Computed values

Crystal; Space group; System; Functional; Remark; Result; observed
RhSb3Se3S5; #8; -; LAK; doubtful: it includes the strain energy of another functional's geometry; enthalpy of mixing ΔH_mix from the R-3m end members RhSb3S8 and RhSb3Se8 5.964 meV/atom; -
RuIrNi2Al4; R-3m; (11-20) surface, 4.1 Å film; DFT (PBEsol); -; computed band gap E_g 0.0 eV; -
CaPdBN; #129; (100) surface, d_slab = 9.3 Å; SCAN+rVV10; -; ionization energy 3.2 eV; -
RhBr3 (rhodium tribromide); -; 2D form; HISS; -; ionization energy 7.8 eV; -
HfCoGe; Pnma; (001) surface, 3.6 Å film; HSE06 hybrid DFT; doubtful; electron work function 3.7 eV; -
V2SnPtS7Te; #8; -; r2SCAN meta-GGA; -; E_f -0.6 eV/atom; -
Hf5Se4; #87; iodine-for-selenium substitution (ISe), 1/12 substitution; r2SCAN meta-GGA; -; substitutional energy 1.8 eV; -
Mg4FeRh5; #123; -; HSE06 hybrid DFT; doubtful: it includes the strain energy of another functional's geometry; E_f -0.6 eV/atom; -
Cs2K2HgSb2; #166; (11-20) surface, d_slab = 15.2 Å; DFT (PBEsol); -; surface energy γ 0.2 J/m^2; -
CsY2TlSe4; #187; (11-20) surface, d_slab = 6.2 Å; r2SCAN meta-GGA; -; EA 2.4 eV; -
MgSO4 (magnesium sulphate); #141; (110) surface, d_slab = 4.7 Å; HSE06 hybrid DFT; -; EA 2.4 eV; -
Nb2Co7; -; (001)-oriented slab, approximately 12 Å thick, with Ni on the outermost Co sites; HSE06 hybrid DFT; doubtful; electron work function 4.3 eV; -
HfAuIn; #187; (11-20) surface, d_slab = 4.7 Å; r2SCAN+rVV10; -; computed band gap E_g 0.0 eV; -
Ag2GeS3; #8; -; HSE06 hybrid DFT; -; "computed widest DOS gap near the Fermi level E_F 1.640 eV; computed gap between the highest occupied and lowest unoccupied levels 1.640 eV"; Ag2GeS3 (Cmc21): band gap 2.04 eV (powder, UV-vis diffuse reflectance)
Pd8AuSn2; #71; (010) surface, d_slab = 10.8 Å; HSE06 hybrid DFT; -; computed band gap E_g 0.0 eV; -
VCr8; #139; (100) surface, d_slab = 17.0 Å; HSE06 hybrid DFT; doubtful: it includes the strain energy of another functional's geometry; surface energy γ 4.2 J/m^2; -